Ti3YN4 (space group P6_3/mmc, hexagonal) was studied in DFT (PBEsol), where its a-axis length equals 3.057 Å, its lattice parameter c equals 20.33 Å, its calculated density equals 5.824 g/cm^3 and its ⟨dNN⟩ equals 2.142 Å.

Within r2SCAN meta-GGA, AlGa4InN6 (space group P3, trigonal) (uniaxial [0001] strain of -0.5%) is found to have an a-axis length of 5.607 Å, a lattice parameter c of 5.209 Å, a calculated density of 5.910 g/cm^3, a ⟨dNN⟩ of 1.936 Å, a min. In–1NN distance of 2.140 Å and a longest In–neighbour distance in the first coordination sphere of 2.172 Å.

Within PBE+U, Cr2Co2ZnO8 (space group P2_1, monoclinic) is found to have an a-axis length of 6.106 Å, a b lattice parameter of 8.287 Å, a lattice parameter c of 6.524 Å and a conventional unit cell angle β of 117.5 deg.

CsCN (space group Pmmn) was studied in HSE06 hybrid DFT, where its a-axis length equals 4.831 Å, its b lattice parameter equals 6.921 Å, its lattice parameter c equals 5.731 Å, its calculated density equals 2.754 g/cm^3 and its ⟨dNN⟩ equals 1.853 Å. Experiment gives CsCN (Pm-3m) a density of 3.34 g/cm³.

Within r2SCAN+D3(BJ), ZrTeS2 (space group Pm, monoclinic) (+1% biaxial strain parallel to (001)) is found to have an a-axis length of 5.538 Å, a b lattice parameter of 3.796 Å, a lattice parameter c of 9.331 Å, a calculated density of 4.827 g/cm^3, a ⟨dNN⟩ of 2.478 Å and a min. S–1NN distance of 2.060 Å.

Within r2SCAN meta-GGA, NbZr2Si2 (space group P4/mbm, tetragonal) (uniaxial [110] strain of -1.2%) is found to have an a-axis length of 6.848 Å, a lattice parameter c of 3.762 Å, a calculated density of 6.241 g/cm^3, a ⟨dNN⟩ of 2.584 Å, a min. Zr–1NN distance of 2.690 Å and a longest Zr–neighbour distance in the first coordination sphere of 2.814 Å.

δ-TiN was studied in DFT (PBEsol), where its a-axis length equals 4.206 Å, its calculated density equals 5.522 g/cm^3 and its ⟨dNN⟩ equals 2.103 Å. Measurements on it find a = 4.24 Å (fcc, bulk) and a density of 5.44 g/cm³ (cubic, theoretical density).

Within r2SCAN+rVV10, GaIn3N3Sb (space group P3m1, trigonal) (uniaxial [0001] strain of +1%) is found to have an a-axis length of 3.360 Å, a lattice parameter c of 15.16 Å, a calculated density of 6.474 g/cm^3, a ⟨dNN⟩ of 2.164 Å, a min. N–1NN distance of 1.924 Å and a longest N–neighbour distance in the first coordination sphere of 2.213 Å.

Within DFT (PBEsol), Pt2Co (space group I4/mmm, tetragonal) is found to have an a-axis length of 2.692 Å, a lattice parameter c of 11.29 Å, a calculated density of 18.24 g/cm^3, a ⟨dNN⟩ of 2.601 Å, a min. Co–1NN distance of 2.601 Å and a longest Co–neighbour distance in the first coordination sphere of 2.692 Å.

Within DFT (PBEsol), ZrHfO4 (space group I4_1/a, tetragonal) is found to have an a-axis length of 5.048 Å, a lattice parameter c of 10.31 Å, a calculated density of 8.438 g/cm^3, a ⟨dNN⟩ of 2.060 Å, a min. Hf–1NN distance of 2.056 Å and a longest Hf–neighbour distance in the first coordination sphere of 2.056 Å.

Sn4Pd (space group Ccce, orthorhombic) (+1% biaxial strain parallel to (001)) was studied in r2SCAN meta-GGA, where its a-axis length equals 6.548 Å, its b lattice parameter equals 11.78 Å, its lattice parameter c equals 6.298 Å, its calculated density equals 7.946 g/cm^3, its ⟨dNN⟩ equals 2.812 Å and its min. Sn–1NN distance equals 2.812 Å. In the lab, Sn4Pd (Ccce) shows a = 6.442, b = 11.445, c = 6.389 Å (on the paper's own axes).

1T-HfTe2 (space group P-3m1, trigonal) (-2.4% biaxial strain parallel to (0001)) was studied in r2SCAN+D3(BJ), where its a-axis length equals 3.870 Å, its lattice parameter c equals 6.838 Å, its calculated density equals 8.120 g/cm^3, its ⟨dNN⟩ equals 2.859 Å, its min. Hf–1NN distance equals 2.859 Å and its longest Hf–neighbour distance in the first coordination sphere equals 2.859 Å. In experiments on unstrained HfTe2 (1T, P-3m1), a = 3.95, c = 6.69 Å.